DFT results

M'-lutetium tantalate (No. 13) was studied in HSE06+BSE (remark: doubtful), where its lowest direct exciton binding energy equals 1.070 eV, its energy of the first bright exciton equals 5.270 eV and its n at 589 nm including e–h interaction equals 2.188.
Within DFT-LDA, tetragonal InTiPt₆ (No. 123) is found to have a heat of formation of -0.69 eV/atom.
rhombohedral BaTa₂As₂O₁₁ (No. 166) was studied in MACE-MPA-0 (machine-learned potential) (remark: without LO-TO splitting), where its maximum zone-center phonon frequency (no LO-TO splitting) equals 1000 cm-1.
BaSr3Mg4 (Im-3m) was studied in HSE06 hybrid DFT, where its K_0 equals 19 GPa.
cubic CuNi₃In₄ (No. 229) was studied in DFT (PBEsol), where its D(E) averaged from about 0.2 eV below to about 0.2 eV above E_F equals 0.362 states/eV per atom.
monoclinic ScSn₃C₃N (No. 6) was studied in LAK, where its electron effective mass equals 0.24 m_e.
Ba (Im-3m) was studied in r2SCAN+D3(BJ)-ATM, where its theoretical band gap equals 0.00 eV. When Ba (Im-3m) is measured, the band gap is 0 eV (a metal, no gap).
cubic VW (No. 221) (superlattice with 1/1 periodicity) was studied in MN15-L, where its D(E) averaged from about 0.4 eV below to about 0.4 eV above E_F equals 0.855 states/eV per atom.
Within SevenNet-l3i5 (machine-learned potential), tetragonal WGe₂ (tungsten digermanide) (No. 139) (under biaxial strain of -2% in the (001) plane) is found to have a strain energy E_s of 14.30 meV per atom and a direction-averaged in-plane stress σ_ip (positive for tension) of -7.865 GPa.
Al5P4As (Imm2) was studied in HSE06 hybrid DFT, where its theoretical direct gap E_g,dir equals 2.165 eV.
Within r2SCAN+D3(BJ), beta-arsenic(III) telluride (under biaxial strain of +1.6% in the (0001) plane) is found to have a (0001) out-of-plane strain of -2.028 %.
Ba2Ag2S2Se (C2/m) (+3% biaxial strain in the (001) plane) was studied in DFT (PBEsol), where its minimum optical phonon frequency ω_min at the Γ point (imaginary modes negative) equals 44.12 cm-1.